Calculated properties

Crystal  Space group  System  Functional  Remark  Mean atomic volume [Å3/atom]  experiment
zinc blende cadmium sulfide  F-43m  -  DFT (PBE)  -  26.0  volume 24.81 Å³/atom (diffraction)
3C-silicon carbide  -  uniaxial [110] strain of +2%  PBE+D3  doubtful  10.5  unstrained SiC (F-43m): volume 10.35 Å³/atom (diffraction)
AlB2N2P  P3m1  -2% biaxial strain in the (0001) plane  DFT-LDA  -  9.0  -
B2NAs  P-4m2  at 9 GPa  PET-OMat-S (machine-learned potential)  -  9.3  -